DFT results

compound  space group  case  expt.  functional  remark  result
Sn$_3$Au$_3$Ca(0 1 0) surface  P2$_1$/m, monoclinic  film thickness 9.4 Å  -  DFT-r2SCAN  -  density of states within about 0.2 eV of the Fermi level 0.368 states/eV per atom
Al$_3$Ga$_2$As$_3$Sb$_2$(0 1 0) surface  Imm2, orthorhombic  film thickness 8.3 Å  -  HLE17  -  ionization energy 5.96 eV
Co$_3$Rh  Pm$\bar{3}$m, cubic  rhodium-site copper, 1 of 8 replaced  -  DFT-r2SCAN  -  density of states within about 0.4 eV of the Fermi level 0.779 states/eV per atom; spin polarisation near the Fermi level -63.71 %; net spin moment of the cell 54.01 μB; largest spin moment on one atom 2.093 μB
Ta$_2$Zn$_3$O$_8$  C2/c, monoclinic  zinc-site scandium (site 2 of 2), 1 of 6 replaced  -  DFT-r2SCAN  doubtful: the result may have an error that comes from the set-up or the analysis  largest spin moment on one atom 0.237 μB
PtNi$_3$Co$_4$W$_4$Ti$_4$  Immm, orthorhombic  -  -  DFT-r2SCAN  -  density of states within about 0.4 eV of the Fermi level 0.934 states/eV per atom; energy of mixing from TiWCoPt and TiWCoNi in the Pmmm structure 5.182 meV/atom
Pt$_3$Fe(1 0 0) surface  I4/mmm, tetragonal  film thickness 7.7 Å  -  DFT-r2SCAN  -  density of states within about 0.2 eV of the Fermi level 0.931 states/eV per atom; spin polarisation near the Fermi level -31.87 %; largest spin moment on one atom 3.478 μB
ZrTi3Nb3  P21/m  (010) surface, 11.8 Å film  -  DFT-HSE06  -  calculated band gap 0.00 eV
InSc$_2$N$_3$  Pmmm, orthorhombic  indium-site zinc, 1 of 4 replaced  -  optB86b-vdW  -  calculated widest gap near the Fermi level 0.690 eV; calculated gap between filled and empty levels 0.000 eV
Al$_2$In$_2$P$_3$As(11$\bar{2}$0) surface  P3m1, trigonal  film thickness 10.1 Å  -  sX-LDA  -  calculated smallest direct gap 1.974 eV
alpha-uranium trioxide  P$\bar{3}$m1, trigonal  -  UO3 (Pm-3m): volume 18.06 Å³/atom (diffraction)  DFT-PBEsol  -  volume 12.6 Å³/atom
Cu$_2$Rh  P$\bar{3}$m1, trigonal  rhodium-site silver, 1 of 9 replaced  -  DFT-PBEsol  -  density of states within about 0.4 eV of the Fermi level 0.710 states/eV per atom
CuAl$_2$(0 1 0) surface  P2$_1$/m, monoclinic  film thickness 9.7 Å  -  DFT-PBEsol  -  surface energy 1.14 J/m2